{"compound": "Ga4SeS3", "system": "2D form, in-plane uniaxial ε = +1.6%, ⊥ shortest lattice translation", "method": "PET-OMat-S (machine-learned potential)", "strain energy E_s [meV atom⁻¹]": 1.527, "uniaxial stress (tension positive) [N/m]": 1.040}
{"compound": "trigonal HfCrN2", "space_group": "P3m1, #156", "method": "GGA-PBEsol", "mean atomic volume [Å3/atom]": 12.3}
{"compound": "Li4MnCo3O8", "space_group": "R-3m", "system": "-3% biaxial strain in the (0001) plane", "method": "GGA-PBEsol", "remark": "doubtful: the average over energy may be far from the value at the Fermi level itself, and can even change the other way", "spin polarisation near the Fermi level [%]": -70.21}
{"compound": "PbZrS3", "space_group": "Pnma", "system": "-1.2% biaxial strain in the (010) plane", "method": "GGA-PBE", "distance from sulfur to the furthest atom in its first coordination sphere [Å]": 2.918, "relative change in the (010) interplanar spacing [%]": 0.361}
{"compound": "cubic Hg2CuSn", "space_group": "Fm-3m, #225", "method": "r²SCAN", "near-Fermi-level density of states (DOS, window half-width ≈ 0.2 eV) [states/eV per atom]": 0.479, "average band velocity magnitude at E_F [10⁵ m/s]": 11.39}
{"compound": "orthorhombic Pt3Fe", "space_group": "Cmmm, #65", "system": "(001)-plane biaxial strain: +1.5%", "experiment": "unstrained Pt3Fe (disordered, Fm-3m): saturation moment per atom 1 μB (disordered by plastic deformation, 24.9 at.% Fe)", "method": "GGA-PBEsol", "magnetic moment per atom [Bohr magnetons per atom]": 1.00}
{"compound": "trigonal Mn2Ni2Ir2O9", "space_group": "P-3c1, #165", "method": "PBE+U", "largest atomic spin magnetic moment [Bohr magnetons]": 4.260}
{"compound": "orthorhombic CaF2", "space_group": "Pmc21, #26", "method": "GGA-PBEsol", "energy relative to the fluorite phase [meV atom⁻¹]": 189.4}
{"compound": "MgAl2CGe", "space_group": "P3m1", "system": "-2.4% uniaxial strain along [0001]", "method": "GGA-PBE", "mean atomic volume [Å3/atom]": 15.5}
{"compound": "hexagonal Mo2CoNiP2", "space_group": "P-62m, #189", "method": "GGA-PBE", "cell parameter a [Å]": 5.808, "cell parameter along the c axis [Å]": 7.562, "mass density [g/cm3]": 8.376, "average distance from each atom to its closest neighbor [Å]": 2.284, "shortest Ni nearest-neighbour distance [Å]": 2.212, "distance from nickel to the furthest atom in its first coordination sphere [Å]": 2.821}
{"compound": "orthorhombic SnSiO4", "space_group": "Cmmm, #65", "method": "PBE0", "theoretical minimum vertical band gap [eV]": 4.343}
{"compound": "pre-perovskite PbTiO3", "space_group": "I4/m", "system": "-2% uniaxial strain along [001]", "experiment": "unstrained PbTiO3 (P4mm): density 7.94 g/cm³; unstrained PbTiO3 (I4/m): a = 12.385, c = 3.82 Å (293 K, diffraction)", "method": "GGA-PBE", "cell parameter a [Å]": 12.82, "cell parameter along the c axis [Å]": 3.718, "mass density [g/cm3]": 6.588, "average distance from each atom to its closest neighbor [Å]": 1.925, "shortest Ti nearest-neighbour distance [Å]": 1.777, "distance from titanium to the furthest atom in its first coordination sphere [Å]": 1.937}
{"compound": "CaLa2Co2", "space_group": "C2/c", "method": "GGA-PBE", "formation energy [eV atom⁻¹]": 0.00}
{"compound": "trigonal MgZnSSe", "space_group": "P3m1, #156", "method": "CHGNet 0.3.0+D3(BJ) (machine-learned potential)", "C44 [GPa]": 6.84, "ν (Hill average)": 0.414, "polycrystalline longitudinal sound velocity [km s⁻¹]": 4.360, "transverse acoustic velocity v_T in polycrystalline form [km s⁻¹]": 1.668, "θ_D from elastic constants [K]": 199.4}
{"compound": "trigonal PdCuSn2", "space_group": "P3m1, #156", "method": "MACE-MPA-0 (machine-learned potential)", "lowest ω_opt(Γ) (< 0 if imaginary) [cm^-1]": 39.85}
{"compound": "zincblende AlP", "system": "-1.5% [110] uniaxial strain", "method": "r2SCAN+D3(BJ)", "strain energy E_s [meV atom⁻¹]": 1.965, "axial stress under uniaxial loading (tensile positive) [GPa]": -2.114}
{"compound": "tetragonal LaLuSc2O6", "space_group": "P4/mmm, #123", "method": "MACE-MPA-0 (machine-learned potential)", "mean atomic volume [Å3/atom]": 13.1}
{"compound": "ilmenite NaSbO3", "space_group": "R-3", "system": "+1% biaxial strain in the (0001) plane, other dimensions held", "method": "GGA-PBEsol", "ε_s": 8.1}
{"compound": "trigonal InScN2", "space_group": "P3m1, #156", "method": "PET-OMat-S (machine-learned potential)", "formation energy [eV atom⁻¹]": -0.83}
{"compound": "orthorhombic TaRuP2", "space_group": "Pmm2, #25", "method": "GGA-PBEsol", "near-Fermi-level density of states (DOS, window half-width ≈ 0.2 eV) [states/eV per atom]": 0.469, "average band velocity magnitude at E_F [10⁵ m/s]": 4.201}
{"compound": "Al2O3", "space_group": "R-3", "method": "WC", "remark": "doubtful: it includes the strain energy of another functional's geometry", "ΔE relative to C2/m [meV atom⁻¹]": 40.17}
{"compound": "cubic Lu2CdS4", "space_group": "Fd-3m, #227", "system": "(001)-plane biaxial strain: -0.8%", "experiment": "unstrained Lu2CdS4 (Fd-3m): volume 23.41 Å³/atom (diffraction)", "method": "MACE-MPA-0 (machine-learned potential)", "mean atomic volume [Å3/atom]": 24.5}
{"compound": "B1 KI", "experiment": "electron mass 0.536 m_e (polaron mass, low temperature, cyclotron resonance)", "method": "PBE+SOC", "effective mass of electrons [mₑ]": 0.33}
{"compound": "orthorhombic ZrSi2O6", "space_group": "C222, #21", "system": "(001)-plane biaxial strain: +1.2%", "method": "rigid-ion Morse (force field)", "strain energy E_s [meV atom⁻¹]": 1.321, "⟨σ_∥⟩ (tension positive) [GPa]": 0.992}